Calculated properties

ZrMoNi11 in Imm2 | GGA-PBE | largest spin moment on one atom 0.000 μB
Ga<sub>3</sub>GdB<sub>3</sub> in R3m | PW91 | largest spin moment on one atom 7.331 μB
cubic perovskite rubidium manganese fluoride | TPSS | largest spin moment on one atom 4.488 μB
CoY<sub>2</sub>O<sub>4</sub> in Cmce | r²SCAN | largest spin moment on one atom 2.540 μB
V2Zn9Al3 in P-3m1 | GGA-PBE | largest spin moment on one atom 0.000 μB
ScBi2FeO6 in R3, +4.5% shear strain between [11-20] and [0001] | revPBE (remark: not the ground state) | largest spin moment on one atom 3.957 μB
HfGd<sub>4</sub>Sb<sub>9</sub> in P4/n | PBE+U | largest spin moment on one atom 6.930 μB
MnCdTe<sub>2</sub> in R3m | r²SCAN (remark: not the ground state) | largest spin moment on one atom 4.344 μB
InCo<sub>4</sub>Fe<sub>2</sub>Sb in R-3m, +4.5% shear strain between [11-20] and [1-100] | GGA-PBE | largest spin moment on one atom 2.926 μB | energy relative to the unstrained cell 5.609 meV/atom | shear stress 2.923 GPa
CrCsP<sub>2</sub>Se<sub>7</sub> in C2, -0.5% uniaxial strain along [100] | GGA-PBEsol | largest spin moment on one atom 2.866 μB
MnRb<sub>2</sub>Te<sub>2</sub> in Ibam, -2.25% biaxial strain in the (001) plane, other dimensions held | GGA-PBEsol | largest spin moment on one atom 4.055 μB | energy relative to the unstrained cell 6.400 meV/atom | mean in-plane stress, positive in tension -1.105 GPa
Fe2Tc2O7 in I41/amd | PBE+U | largest spin moment on one atom 3.760 μB
Sn<sub>2</sub>Ni<sub>3</sub>Ru<sub>2</sub> in Pnma | GGA-PBE | largest spin moment on one atom 0.000 μB
gadolinium oxysulfide in I4/mmm | r²SCAN | largest spin moment on one atom 6.753 μB [measured: Gd2O2S (P-3m1): ordered moment 6.78 μB (powder, for Gd, 1.8 K, magnetisation plateau above 12 T)]
NiO in Cmce, on the lattice of SnO | r2SCAN+rVV10 | largest spin moment on one atom 1.553 μB [measured: unstrained NiO (Fm-3m): ordered moment 2.2 μB (for Ni, 300 K, magnetic X-ray scattering)]
iron(III) tantalate in Cmm2 | LDA+U (remark: not the ground state) | largest spin moment on one atom 4.146 μB [measured: FeTaO4 (P42/mnm): ordered moment 2.96 μB (for Fe, 77 K)]